(N2H5)2(C6O4Cl2) (P21/c): calculated and measured properties

Volume
- lab: 9.45 Å³/atom (198 K, diffraction)
- calculated, r²SCAN+rVV10: 9.14 Å³/atom